DFT results

With vdW-DF3-opt1, we obtain for tetragonal AlZnBaSi2 in I-4m2, No. 119 (remark: doubtful: it includes the strain energy of another functional's geometry) an E_f of -0.31 eV atom⁻¹.
Calculations on PrScPt2Zn in F222 with DFT (r2SCAN) yield a magnetization M of 0.51 μB per atom.
Calculations on rhombohedral AgScSe2 in R3m, No. 160 (uniaxial strain ∥ [0001]: +3%, transverse dimensions constant) with N12-SX yield a computed band gap of 1.65 eV.
With optPBE-vdW, we obtain for tetragonal AlAu3 in P4/mmm, No. 123 (remark: without LO-TO splitting) a maximum zone-center phonon frequency (no LO-TO splitting) of 144 cm⁻¹.
With AM05, we obtain for hexagonal PbIr in P6_3/mmc, No. 194 an atomic volume of 20.5 Å3/atom. Experimentally, it has a volume of 19.21 Å³/atom (diffraction).
With DFT (PBEsol), we obtain for SrScTe3 in C2/m a calculated density of 4.872 g cm⁻³, an average nearest-neighbor distance of 2.909 Å, a unit-cell parameter a of 15.43 Å, a length of lattice vector b of 5.679 Å, a unit-cell edge length c of 8.225 Å and a β (conventional cell) of 102.8 degrees.
Calculations on trigonal MgRbSbBr6 in P312, No. 149 with hybrid DFT (HSE06) yield an atomic volume of 37.7 Å3/atom.
Calculations on hexagonal TiMoWC3 in P-6, No. 174 with BEEF-vdW (remark: without LO-TO splitting) yield a maximum zone-center phonon frequency (no LO-TO splitting) of 646 cm⁻¹.